Computed values

With evGW@r2SCAN, we obtain for SrMg₃SnN₄ (space group Cm, No. 8) (+2.25% biaxial strain in (001), no Poisson relaxation) a theoretical lowest direct band-gap energy E_dir of 2.352 eV.
With TASK, we obtain for ordered BaSe₀.₇₅Te₀.₂₅ (space group I4/mmm, No. 139) a theoretical lowest direct band-gap energy E_dir of 3.277 eV.
Calculations on K₂Ag₂ThS₄ (space group C2/m, No. 12) (-1.6% [100] uniaxial strain) with B3PW91 yield a theoretical lowest direct band-gap energy E_dir of 2.876 eV.
Calculations on lucabindiite (KAs₄O₆Cl) with DD-RSH-CAM yield a theoretical lowest direct band-gap energy E_dir of 6.118 eV.
With DD-r2SCANH, we obtain for SrMgS2O8 (space group P-3m1) (on the lattice of CaMgS2O8) a theoretical lowest direct band-gap energy E_dir of 10.59 eV.
Calculations on Rb2PdF2Br2 (space group Pmm2) (on the lattice of Rb2PdF2Cl2) with DD-RSH-CAM yield a theoretical lowest direct band-gap energy E_dir of 5.116 eV.
With r2SCANh, we obtain for ordered LiMg₀.₅Zn₀.₅H₃ (space group R3, No. 146) a theoretical lowest direct band-gap energy E_dir of 3.826 eV.
With HSE06, we obtain for Pb₃Sn₂SeTe₄ (space group I4mm, No. 107) (+1.2% [100] uniaxial strain) a theoretical lowest direct band-gap energy E_dir of 0.562 eV, an energy difference ΔE with respect to the unstrained lattice of 0.790 meV atom⁻¹ and a uniaxial stress (tension positive) of 0.637 GPa.
With TASK, we obtain for Cs₂Na₃LiF₆ (space group C2, No. 5) a theoretical lowest direct band-gap energy E_dir of 9.575 eV.
Calculations on Mg2LaNbO6 (space group I4/m) with HSE06 yield a theoretical lowest direct band-gap energy E_dir of 2.975 eV.
Experimentally, Mg0.25Zn0.75O (alloy, wurtzite, P63mc) has a band gap of 3.8 eV (film, 300 K, optical absorption). Calculations on MgZn3O4 (space group Cmmm) (-1.2% uniaxial strain along [100]) with RS-DDH yield a theoretical lowest direct band-gap energy E_dir of 3.559 eV.
Calculations on BaMg₂P₂ (space group I4/mmm, No. 139) with HSE06 yield a theoretical lowest direct band-gap energy E_dir of 1.973 eV.
Calculations on Ag2CdSnS2Se2 (space group Fmm2) with HSE06 yield a theoretical lowest direct band-gap energy E_dir of 0.935 eV and a hole effective mass (harmonic mean over directions) of 0.307 m_0.
With HSE06, we obtain for LuSc₃In₂N₆ (space group P3m1, No. 156) a theoretical lowest direct band-gap energy E_dir of 2.075 eV and a hole effective mass (harmonic mean over directions) of 0.395 m_0.
Calculations on Cs₂Na₂OIBr (space group I4mm, No. 107) with PBEsol yield a theoretical lowest direct band-gap energy E_dir of 1.656 eV.
Calculations on PbF4 (space group I41/amd) with PBEsol yield a theoretical lowest direct band-gap energy E_dir of 1.727 eV.